Calculated properties

* Co [No. 225]: r2SCAN V/N 10.8 Å^3/atom; vs experiment: volume 11.17 Å³/atom (diffraction)
* PdPtSi<sub>2</sub> [No. 31], +2.4% biaxial strain in the (100) plane, other dimensions held: SCAN electronic density of states near the Fermi level (within about 0.2 eV) 0.241 states/eV per atom
* Pd<sub>2</sub>CsO<sub>3</sub> [No. 166]: MACE-MPA-0 (machine-learned potential) V/N 19.4 Å^3/atom
* Ru<sub>2</sub>CeSi<sub>2</sub> [No. 139], -0.5% biaxial strain in the (001) plane: r2SCAN lowest Γ-point phonon frequency excluding acoustic modes (imaginary reported as negative) 118.5 cm^-1
* ZrSi<sub>3</sub>O<sub>8</sub> [No. 65]: B3LYP calculated smallest valence-to-conduction band gap at the same k-point 5.119 eV
* ordered BaZr<sub>0.5</sub>Ti<sub>0.5</sub>O<sub>3</sub> [No. 123], at 8 GPa: PBEsol V/N 13.0 Å^3/atom
* GaScYN<sub>3</sub> [No. 156], -1% biaxial strain in the (0001) plane: PBE calculated E<sub>gap</sub> 0.82 eV
* In<sub>2</sub>HgTe<sub>4</sub> [No. 40]: PBEsol energy relative to the ordered I-4 structure 13.08 meV/atom
* rhombohedral Sb [R-3m], started as R-3m: LDA (remark: doubtful: it includes the strain energy of another functional's geometry) structural energy difference relative to the Pm-3m form -12.03 meV/atom
* AlGa<sub>2</sub>PAs<sub>2</sub> [No. 119]: HSE06@PBE calculated E<sub>gap</sub> 1.84 eV
* WReS2Se2 [P-6m2]: PET-OMat-S (machine-learned potential) (remark: doubtful: it includes the strain energy of another functional's geometry) formation energy per atom -0.40 eV atom⁻¹
* TaLi<sub>2</sub>SbO<sub>6</sub> [No. 146]: HSE06@PBE calculated smallest valence-to-conduction band gap at the same k-point 5.367 eV
* Rb<sub>4</sub>NCl [No. 12], -2.4% biaxial strain in the (001) plane: PBEsol strain energy 1.763 meV/atom, mean in-plane stress (negative in compression) -0.250 GPa
* β-Si3N4 [P63/m], +1.5% uniaxial strain along [0001]: PBEsol CBM effective mass 0.49 mₑ; vs experiment: Si3N4 (amorphous): electron mass 0.5 m_e (film, approximate value)
* Ta2O5 [Cm], +3% shear strain between [100] and [010]: r2SCAN average distance from each atom to its closest neighbor 1.935 Å, shortest center-to-vertex distance in the O coordination polyhedron 1.862 Å
* NiAs-type MoN, -1% biaxial strain in the (0001) plane: PBEsol a 2.801 Å, c 5.683 Å, density ρ 9.457 g/cm³, average distance from each atom to its closest neighbor 2.153 Å, shortest center-to-vertex distance in the N coordination polyhedron 2.153 Å, longest N–neighbour distance in the first coordination sphere 2.153 Å; vs experiment: unstrained MoN (hexagonal): density 9.18 g/cm³ (theoretical density)
* AlGaO<sub>3</sub> [No. 8]: GLLB-SC direction-averaged hole mass m<sub>h</sub> (harmonic mean) 5.121 mₑ
* Zr<sub>5</sub>CN<sub>4</sub> [No. 12]: PBE calculated E<sub>gap</sub> 0.00 eV
* rutile GeO<sub>2</sub>: SCAN calculated E<sub>gap</sub> 1.66 eV; vs experiment: band gap 4.68 eV (rutile, 10 K, optical absorption)
* WSSe, sheet, +1% biaxial strain in its plane: SevenNet-0 (machine-learned potential) lowest Γ-point phonon frequency excluding acoustic modes (imaginary reported as negative) 132.3 cm^-1
* NbLuO<sub>4</sub> [No. 115], at 16 GPa: r2SCAN (remark: doubtful) direction-averaged hole mass m<sub>h</sub> (harmonic mean) 1.440 mₑ
* ordered ZrS<sub>0.5</sub>Se<sub>1.5</sub> [No. 156]: rSCAN (remark: doubtful) electronic density of states near the Fermi level (within about 0.2 eV) 0.113 states/eV per atom
* Mn<sub>2</sub>K<sub>2</sub>RbO<sub>4</sub> [No. 63]: r2SCAN calculated lowest unoccupied minus highest occupied band energy on the Brillouin-zone sampling grid (can exceed the band gap, 0 if smaller than 0.1 eV) 0.00 eV
* ordered Ga<sub>0.5</sub>Al<sub>0.5</sub>P [No. 160]: GLLB-SC direction-averaged hole mass m<sub>h</sub> (harmonic mean) 0.297 mₑ